| compound | space group | experiment | method | incompressibility [GPa] |
|---|---|---|---|---|
| SrCr2O3 | Cmmm | - | r2SCAN+rVV10 | 110 |
| UO2Cl | C2/m, no. 12 | - | r2SCAN+rVV10 | 53 |
| ScHf2Nb2N4 | R-3m, no. 166 | - | DFT (r2SCAN) | 251 |
| Tl2HgTe2 | P21/c | - | r2SCAN+rVV10 | 19 |
| LaPdSn | Imm2, no. 44 | - | DFT (r2SCAN) | 78 |
| Bi2SnTe4 | R-3m | bulk modulus = 35 GPa (synchrotron powder XRD in a diamond anvil cell) | r2SCAN+rVV10 | 32 |
| HoIr2 | Fd-3m | - | DFT (PBE) | 202 |
| BaGdThAs3 | P3m1, no. 156 | - | r2SCAN+rVV10 | 67 |
| Rb2VO2(AsO4) | P-1, no. 2 | - | DFT (r2SCAN) | 19 |
| CrTeO3F3 | R3 | - | r2SCAN+U | 65 |
| YbMg2B6 | P6/mmm, no. 191 | - | DFT (r2SCAN) | 149 |
| AcMg2InSe5 | Cmc2_1, no. 36 | - | r2SCAN+rVV10 | 58 |
| RbCrTi3O8 | P1, no. 1 | - | r2SCAN+rVV10 | 66 |
| BaSn2O2(OH)2 | P2_1/m, no. 11 | - | r2SCAN+rVV10 | 33 |
| ScRh2Al | Fm-3m, no. 225 | - | DFT (r2SCAN) | 180 |
| TaVW2 | Fm-3m, no. 225 | - | DFT (r2SCAN) | 255 |